DFT results

We ran GGA-PBEsol on Mg₂YCSb [P4/mmm] and found that its K0 is 82 GPa.
We ran optB88-vdW on KSb₂ [Fd3̄m] (cell parameters taken from KBi₂) and found that its K0 is 21 GPa.
We ran GGA-PBEsol on GaAlNP [P3m1] and found that its K0 is 110 GPa.
We ran PET-MAD-S 1.6 (machine-learned potential) on h-ScN and found that its K0 is 155 GPa. In the lab, ScN (Fm-3m) shows a bulk modulus of 221 GPa (powder, synchrotron XRD in a diamond anvil cell to 53.9 GPa).
We ran r²SCAN on bcc Fe [Im3̄m] (remark: doubtful) and found that its K0 is 175 GPa. In the lab, it shows a bulk modulus of 160 GPa (bcc).
We ran SevenNet-l3i5 (machine-learned potential) on In8N7P [Cm] and found that its K0 is 113 GPa.
When InGaAlSb₃ [P3m1] is calculated with PET-OMAD-S (machine-learned potential), the K0 is 47 GPa.
When LuYCu6 [R-3m] is calculated with MACE-MPA-0 (machine-learned potential), the K0 is 79 GPa.
We ran MACE-MPA-0 (machine-learned potential) on ordered Sn₀.₁₂₅Ge₀.₁₂₅Si₀.₇₅ [R3m] and found that its K0 is 77 GPa.
We ran PET-MAD-S 1.6 (machine-learned potential) on B₄Sb₂AsP [P4̄2m] and found that its K0 is 126 GPa.
When alpha-Sn is calculated with DFT-LDA, the K0 is 46 GPa. Measurements on it find a bulk modulus of 42.5 GPa (semiconducting form).
We ran PBE+rVV10L on rock-salt TiN [Fm-3m] and found that its K0 is 287 GPa. Measurements on it find a bulk modulus of 270 GPa (polycrystal, 298 K).